| compound | symmetry | system | method | volume [Å³/atom] | measured |
|---|---|---|---|---|---|
| GaZr4GeC2 | P-6m2, no. 187 | - | AM05 | 16.4 | - |
| tungsten vanadium carbide WVC2 | P31m, no. 157 | - | PET-OMat-S (machine-learned potential) | 10.6 | - |
| barium calcium magnesium nitride Ba2CaMgN8 | C2, no. 5 | - | MS-PBEl | 16.7 | - |
| Ga2SbBi | I-42d, no. 122 | - | LDA | 29.0 | - |
| β-NaS | - | - | LDA | 20.4 | NaS (R-3m): volume 26.23 Å³/atom (diffraction) |
| AlSiP | R3m, no. 160 | (11-20) in-plane biaxial strain of +2.25% | PBEsol | 21.0 | - |
| ordered Ga0.5Al0.5P | P-4m2, no. 115 | - | GFN1-xTB (tight binding) | 21.9 | - |
| Fr2Ga2Sb2O | C2/m | - | PET-MAD-S 1.6 (machine-learned potential) | 32.2 | - |
| WNa3O3F3 | R3, no. 146 | +2.4% axial strain in the [0001] direction | PET-MAD-S 1.6 (machine-learned potential) | 13.3 | - |
| CSi7 | Pmm2, no. 25 | - | HSE06 | 17.2 | - |
| Be4SO3 | Amm2, no. 38 | - | r²SCAN | 8.9 | - |
| nickel tin nitride Ni3SnN | Pm-3m, no. 221 | (111) in-plane biaxial strain of +3% | PBEsol | 11.6 | - |
| Al4PAs2Sb | I-4 | - | TM | 23.4 | - |
| intermetallic La2PdZn2 | C2/m, no. 12 | - | HSE06 | 23.3 | - |
| ordered Hg0.75Mg0.25S0.5Se0.5 | Cmm2, no. 35 | - | LDA | 25.8 | - |
| ordered Mg0.6Zn0.2Cd0.2 | Imm2, no. 44 | - | r²SCAN | 20.8 | - |